First-principles data

At the rSCAN level, Cd2PCl (R-3m) (on the lattice of Cd2AsCl) shows a density of states within about 0.2 eV of the Fermi energy of 0.127 states/eV per atom. According to LDA, Pt2CuAl (P4/mmm) (+1.2% uniaxial strain along [001]) has a density of states within about 0.2 eV of the Fermi energy of 0.192 states/eV per atom, a mean carrier speed at the Fermi energy of 5.799 10⁵ m/s, a strain energy per atom of 0.956 meV/atom and a uniaxial tensile stress (negative in compression) of 1.730 GPa. According to rev-vdW-DF2, tantalum digermanide (I4/mmm) has a density of states within about 0.2 eV of the Fermi energy of 0.292 states/eV per atom and a mean carrier speed at the Fermi energy of 7.700 10⁵ m/s. Experimentally, MnPt3 (Pm-3m) has an ordered moment of 3.6 μB (for Mn, 77 K, neutron diffraction with magnetization). According to PBE, L12 MnPt3 has a density of states within about 0.2 eV of the Fermi energy of 0.818 states/eV per atom, a mean carrier speed at the Fermi energy of 4.078 10⁵ m/s, a spin polarization P close to the Fermi level of 23.22 % and a largest single-site spin moment (m_max) of 3.811 μB. At the PBE level, Bi2S2Te (I4/mmm) (at 2 GPa) (remark: doubtful) shows a density of states within about 0.2 eV of the Fermi energy of 0.131 states/eV per atom. According to LDA, CuSn4P3 (P-6m2) (at 1 GPa) has a density of states within about 0.2 eV of the Fermi energy of 0.447 states/eV per atom. According to WC, Pt (Fm-3m) has a density of states within about 0.2 eV of the Fermi energy of 1.791 states/eV per atom and a mean carrier speed at the Fermi energy of 4.347 10⁵ m/s. At the PBE level, La2FeAlO6 (P4/mmm) (remark: doubtful: the run may have ended in a false, metastable or unconverged electronic or spin state) shows a density of states within about 0.2 eV of the Fermi energy of 0.494 states/eV per atom, a spin polarization P close to the Fermi level of -39.25 % and a largest single-site spin moment (m_max) of 2.109 μB. At the PBEsol level, PtNi3SiGe3 (Pm) (-0.8% biaxial strain in the (001) plane) shows a density of states within about 0.2 eV of the Fermi energy of 0.322 states/eV per atom, a strain energy per atom of 1.373 meV/atom and an avg. in-plane stress (+ = tension) of -1.965 GPa. At the RPBE level, TiMo3N4 (P-3m1) shows a density of states within about 0.2 eV of the Fermi energy of 0.404 states/eV per atom. At the LDA (VWN) level, PdRu (P4/mmm) shows a density of states within about 0.2 eV of the Fermi energy of 1.476 states/eV per atom and a mean carrier speed at the Fermi energy of 4.120 10⁵ m/s. According to PBEsol, TiTaAl6 (P4/mmm) has a density of states within about 0.2 eV of the Fermi energy of 0.277 states/eV per atom.